Simulation summary

Crystal; Space group; Case; Method; Remark; Result; lab value
Ag2I3; R-3c; -; PET-MAD-S 1.6 (machine-learned potential); -; "shear modulus (Hill average) 3.03 GPa; Young's modulus (Hill average) 8.79 GPa; elastic constant C11 37.13 GPa; elastic constant C12 29.72 GPa; elastic constant C13 26.11 GPa; elastic constant C33 40.78 GPa"; -
VZrHf2Se8; P-3m1, trigonal; -; PBE+D3(BJ); -; "density of states within about 0.4 eV of the Fermi level 0.324 states/eV per atom; spin polarisation near the Fermi level 52.39 %; largest spin moment on one atom 1.232 μB"; -
Al3As2Sb; P3m1; on the lattice of Ga3As2Sb; PBE0; -; calculated smallest direct gap 2.176 eV; -
4H-SiC; P63mc; at 3 GPa; GW (G₀W₀@PBE); -; calculated band gap 3.13 eV; SiC (4H, P63mc) at ambient pressure: band gap 3.3 eV
ordered Cs0.75Rb0.25; Fm-3m, cubic; +2% biaxial strain in the (111) plane; PBEsol; -; "density of states within about 0.2 eV of the Fermi level 1.076 states/eV per atom; mean Fermi velocity 4.499 10⁵ m/s; energy relative to the unstrained cell 1.305 meV/atom; mean in-plane stress, positive in tension 0.099 GPa"; -
MnCo2; I4/mcm, tetragonal; -; PBEsol; -; volume 10.9 Å³/atom; -
InCu2ScO4; P-3m1, trigonal; +1% biaxial strain in the (0001) plane; PBEsol; -; "energy relative to the unstrained cell 1.632 meV/atom; mean in-plane stress, positive in tension 2.004 GPa"; -
HgPb3Te4; R3m, rhombohedral; on the lattice of Cd3HgTe4; PBE; doubtful: the gap is so narrow that the bands may be crossed or inverted; calculated smallest direct gap 0.240 eV; -
In2CdGeO6; P-6m2, hexagonal; -; MACE-MPA-0 (machine-learned potential); -; "elastic constant C44 34.60 GPa; Poisson's ratio (Hill average) 0.348; longitudinal speed of sound in a polycrystal 4.381 km/s; transverse speed of sound in a polycrystal 2.115 km/s; elastic Debye temperature 295.0 K"; -
Hf2SnBaO6; Amm2, orthorhombic; -; MACE-MPA-0+D3(BJ) (machine-learned potential); without LO-TO splitting; highest zone-center phonon frequency 724 cm-1; -
AgSbNb2O7; I-4m2; at 2.5 GPa; PET-MAD-S 1.6+D3(BJ) (machine-learned potential); -; volume 13.9 Å³/atom; -
GeSi5; P3m1; -; GW (G₀W₀@PBE); -; calculated smallest direct gap 2.058 eV; -
W2InCuO8; C2/c, monoclinic; -; PBEsol; doubtful; shortest distance from Cu to its first shell of neighbours 2.039 Å; -
Al2CTe; R3m, rhombohedral; +4.5% shear strain between [1-100] and [0001]; PBEsol; -; lowest optical phonon at the zone centre (negative if imaginary) 106.1 cm⁻¹; -
Al8P5As2Sb; R3m; -; PET-OMat-S (machine-learned potential); -; lowest optical phonon at the zone centre (negative if imaginary) 38.88 cm⁻¹; -
m-hafnium oxide; -; +1.5% biaxial strain in the (001) plane; PBEsol; -; "longest distance from Hf to its first shell of neighbours 2.250 Å; strain normal to the (001) plane -1.311 %"; -
ErS2; P4/nmm, tetragonal; -; r2SCAN; doubtful: it includes the strain energy of another functional's geometry; formation energy -1.91 eV/atom; -
CoAg2Cu; Ama2; -; PBEsol; -; "density of states within about 0.2 eV of the Fermi level 0.733 states/eV per atom; spin polarisation near the Fermi level -57.55 %; largest spin moment on one atom 1.541 μB"; -
Ru2GeSi; Pmn21; -; PBEsol; -; "density 9.058 g/cm³; mean distance to the nearest neighbour 2.454 Å; lattice constant a 2.975 Å; lattice constant b 5.861 Å; lattice constant c 6.370 Å; mean distance from the Ru site to its 10 nearest neighbours 2.658 Å"; -
ordered Hf0.5Zr0.5GeO4; Amm2, orthorhombic; -; PBEsol; doubtful; hole mass (harmonic mean over directions) 1.547 m_e; -
CrHf2N3; P-3m1, trigonal; -; PW91; not the ground state; "density of states within about 0.2 eV of the Fermi level 0.326 states/eV per atom; spin polarisation near the Fermi level -4.16 %; largest spin moment on one atom 2.142 μB"; -
tungsten mononitride (WN); P63/mmc, hexagonal; -1.5% biaxial strain in the (0001) plane; PBEsol; -; volume 9.8 Å³/atom; unstrained WN (P-6m2): volume 10.23 Å³/atom (diffraction)
Heusler MnCo2Ga; Fm-3m; -; PBEsol; -; bulk modulus 222 GPa; -
ordered SnSe0.25S0.75; Pm-3m, cubic; -; PBEsol; -; "density 5.559 g/cm³; mean distance to the nearest neighbour 2.895 Å; lattice constant a 5.791 Å; mean distance from the Sn site to its 6 nearest neighbours 2.895 Å"; -
ordered In0.5Ga0.5N; Cm, monoclinic; +3% uniaxial strain along [100], other dimensions held; GFN1-xTB (tight binding); -; "energy relative to the unstrained cell 5.887 meV/atom; uniaxial stress, positive in tension 4.116 GPa"; -
Hg2BaP2; P-3m1, trigonal; -; PBEsol; -; volume 24.9 Å³/atom; -
Ni3Ag3Sn2; P-4m2; -1% biaxial strain in the (110) plane; PET-OMat-S (machine-learned potential); -; "energy relative to the unstrained cell 0.475 meV/atom; mean in-plane stress, positive in tension -0.461 GPa"; -
BiSbTe2Se; -; two-dimensional (2D) nanosheet; r2SCAN; -; "lattice constant a 4.266 Å; mean distance to the nearest neighbour 2.984 Å; height between the outermost atoms 7.319 Å"; -
PdPtFe2; Pmmm, orthorhombic; -; PBEsol; -; "lattice constant a 2.675 Å; lattice constant b 3.714 Å; lattice constant c 5.353 Å; density 12.90 g/cm³; mean distance to the nearest neighbour 2.649 Å"; -
ordered In0.75Ga0.25Te0.25Se0.75; Cm, monoclinic; -; HSE06@PBE; -; calculated band gap 0.88 eV; -
cuprous oxide (Cu2O); Pn-3m, cubic; +4.5% biaxial strain in the (001) plane; PBE+D3; -; lowest optical phonon at the zone centre (negative if imaginary) 69.99 cm⁻¹; -
PbMgO2; -; two-dimensional (2D) nanosheet, +3% biaxial strain in its plane; PBEsol; doubtful; ionization energy 4.65 eV; -